Computed values

compound; space group; system; functional; volume per atom [Å3/atom]; lab value
rocksalt CaO; #225; -; r2SCAN+rVV10; 14; volume = 13.92 Å³/atom (298 K, diffraction)
orthorhombic Ca2Cu2Sn; #65; -; HISS; 23; -
YSH; P63/mmc; -; PET-OMat-S (machine-learned potential); 15; -
monoclinic Sc6As2PSe3; #12; -; r2SCAN+D3(BJ); 20; -
AuF2; Cmce; +2% uniaxial strain along [001]; rVV10; 16; -
CdBeSSe; P3m1; -; PBEsol; 21; -
tetragonal InAs; #136; -; r²SCAN; 30; InAs (F-43m): volume = 27.79 Å³/atom (diffraction)
W2AlC; P63/mmc; -; AM05; 13; -
tetragonal TiZrW2Si2; #107; -; LDA; 16; -
RbCaSbCl6; P312; -; HSE06; 35; -
tetragonal NaAlVO4; #82; -; r²SCAN; 14; -
GaAlSSe2; Cc; -4.5% biaxial strain in the (001) plane; PBE0-1/3; 22; -